| Crystal | Space group | Method | Result | measured |
|---|---|---|---|---|
| C22H34Co2N2O20 | P-1, no. 2 | r2SCAN+rVV10 | spontaneous magnetization 0.10 T | - |
| RbK2H3 | P-3m1, no. 164 | hybrid DFT (HSE06) | computed smallest direct gap 4.23 eV; computed Eg (with SOC) 4.23 eV | - |
| Pd7Pt5 | C2/m | DFT (r2SCAN) | electronic DOS at the Fermi energy 1.38 per eV per atom | - |
| SrCrF6 | R-3, no. 148 | r2SCAN+U | ratio of bulk modulus to shear modulus 1.56; longitudinal speed of sound 2.63 km s⁻¹; S-wave velocity VS 1.55 km s⁻¹; average elastic wave velocity vm 1.71 km s⁻¹; T_Debye 207 K; minimum phonon thermal conductivity 0.53 W/m·K | - |
| Zr8C4ON3 | R-3m, no. 166 | DFT (r2SCAN) | formation energy per atom -1.64 eV/atom | - |
| YMn2O5 | Pbam, no. 55 | r2SCAN+U | band gap pressure coefficient 6.2 meV/GPa; computed volume deformation potential of the band gap aV -1.05 eV; computed rate of change of the minimum vertical gap with the natural logarithm of volume -0.97 eV; slope of ln(magnetic moment) vs. ln(volume) 0.29; modulus of hydrostatic compression 169 GPa | - |
| C16H18RuS2 | P-1 | r2SCAN+rVV10 | occupation n_4d per Ru atom 6.9; ruthenium 4d band centre (filled states only, valence band top at zero) -2.27 eV; occupation n_2p per C atom 3.1; occupation n_1s per H atom 0.7; hydrogen 1s band centre (filled states only, valence band top at zero) -6.31 eV; occupation n_3p per S atom 4.3 | - |
| Sc4Cr2Al3C3 | C2/c, no. 15 | DFT (r2SCAN) | Vzz at the Cr nucleus 3.76 ×10²¹ V/m²; asymmetry parameter of the electric field gradient at Cr 0.96; magnitude of CQ(Cr) 13.6 MHz; highest Cr NQR frequency 7.79 MHz | - |
| CaIn2Bi5 | I4/mmm, no. 139 | r2SCAN+rVV10 | Bi–Bi nearest-neighbor distance 3.39 Å; shortest Ca–Bi distance 3.39 Å; shortest In–Bi distance 3.39 Å | - |
| AcAg2BSe4 | I222, no. 23 | r2SCAN shifted to the HSE06 gap | computed absorption edge offset above Eg 1.37 eV; lowest photon energy with direct absorption coefficient α_dir ≥ 10 μm⁻¹ 2.65 eV; α at 589 nm (direct transitions only) 0.64 per μm; η_max of an ideal 0.5 μm thick solar cell (direct transitions only) 9.2 % | - |
| Li4ZnAl3 | P-4m2, no. 115 | DFT (r2SCAN) | formation energy per atom -0.23 eV/atom | - |
| Mg12RuZn6 | R-3, no. 148 | DFT (r2SCAN) | shortest Ru–Zn distance 2.68 Å; shortest Mg–Ru distance 2.77 Å; shortest Mg–Zn distance 2.77 Å | - |
| rutile hafnium dioxide | - | DFT (r2SCAN) | volume 12.6 Å³ per atom | HfO2 (P21/c): volume = 11.53 Å³/atom (diffraction) |
| Cu2FeGeTe4 | I-42m, no. 121 | r2SCAN+rVV10 | average Bader volume per Cu atom 16.6 Å^3; average Bader volume per Fe atom 16.4 Å^3; average Bader volume per Ge atom 21.3 Å^3; average Bader volume per Te atom 35.4 Å^3 | - |
| V7Ge | Pm-3 | DFT (r2SCAN) | average Bader charge of V 0.20 e; average Bader charge of Ge -1.40 e | - |
| Au2ZnIn | Pmmn, no. 59 | DFT (r2SCAN) | density of states at the Fermi energy including spin-orbit interaction 0.32 per eV per atom | - |